Calculated properties

When TaWN2 (P3m1) (+3% biaxial strain in the (0001) plane) is calculated with PBE, the V/N is 13.0 Å³/atom.
When NiAs-type NiBi (P6$_{3}$/mmc) is calculated with PET-OMAD-S (machine-learned potential), the V/N is 18.9 Å³/atom.
When wurtzite SiGe (P6$_{3}$mc) (uniaxially strained by -2.25% along [1-100]) is calculated with r2SCAN, the V/N is 21.1 Å³/atom.
When CsKH$_{6}$HfO$_{6}$ (R3) is calculated with PBE (remark: doubtful: it relaxed to a cell whose proportions differ from the given one's by over 8%), the V/N is 12.3 Å³/atom.
When Pt2GeSi (Pmc21) (+2% biaxial strain in the (001) plane) is calculated with PBEsol, the V/N is 15.9 Å³/atom.
When SnSi3C2Ge2 (P3m1) is calculated with GFN1-xTB (tight binding), the V/N is 17.5 Å³/atom.
We ran WC on NbSiC2 (P63mc) and found that its V/N is 12.2 Å³/atom.
When Nb$_{2}$AsP (Imm2) is calculated with PET-OMat-S (machine-learned potential), the V/N is 17.0 Å³/atom.
When Ge2Au2Te5 (P-3m1) is calculated with rev-vdW-DF2, the V/N is 25.7 Å³/atom.
We ran RPBE on Pb$_{2}$ZrHfO$_{6}$ (P4/mmm) and found that its V/N is 14.8 Å³/atom.
When ZnGePAs (I2$_{1}$2$_{1}$2$_{1}$) is calculated with PBE, the V/N is 21.9 Å³/atom.
When Ga$_{3}$AlO$_{6}$ (Cm) (under 7.5 GPa) is calculated with PBE, the V/N is 10.2 Å³/atom.
Measurements on CuAlS2 (I-42d) find a volume of 18.57 Å³/atom (diffraction). We ran PBE+D3(BJ) on CuAlS2 (R-3m) and found that its V/N is 18.2 Å³/atom.
When famatinite Ga$_{3}$AlAs$_{4}$ (under biaxial strain of +1% in the (100) plane) is calculated with PET-OMat-S (machine-learned potential), the V/N is 24.0 Å³/atom.
When Li$_{2}$F (P-3m1) (uniaxially strained by -0.8% along [11-20]) is calculated with PBE, the V/N is 12.2 Å³/atom.
When RuCuAl$_{4}$ (P4/nmm) is calculated with PET-OMat-S (machine-learned potential), the V/N is 16.5 Å³/atom.
Experimentally, TlCdCl3 (Pnma) has a volume of 26.44 Å³/atom (diffraction). When cubic perovskite TlCdCl$_{3}$ is calculated with PBE, the V/N is 28.8 Å³/atom.
We ran PBE on HfZrGe2O8 (I-4) and found that its V/N is 10.7 Å³/atom.
When Ga2Se2Te (I41md) is measured, the volume is 28.26 Å³/atom (diffraction). When Ga2Se2Te (R-3m) is calculated with PBE+D3(BJ), the V/N is 23.1 Å³/atom.
When BaAuInAs$_{2}$ (P3m1) (uniaxially strained by -3% along [0001]) is calculated with optB88-vdW, the V/N is 28.5 Å³/atom.
When SrCaHf$_{2}$O$_{6}$ (P4/mmm) is calculated with PBEsol, the V/N is 13.7 Å³/atom.
We ran MACE-MPA-0 (machine-learned potential) on Al$_{2}$SnO$_{5}$ (Cmcm) (under biaxial strain of +1.6% in the (001) plane) and found that its V/N is 11.5 Å³/atom.
When Nb$_{3}$RuCN$_{2}$ (I4mm) (under 2 GPa) is calculated with PBE, the V/N is 11.8 Å³/atom.
When TiZrS$_{2}$Se$_{2}$ (P-3m1) is calculated with PBE+D3(BJ), the V/N is 20.9 Å³/atom.